Np2N3 (Ia-3): calculated and measured properties

### Volume
| source | value | notes |
|---|---|---|
| r2SCAN meta-GGA | 15.3 Å³/atom | calculated |
| expt. | 15.10 Å³/atom | 298 K, diffraction |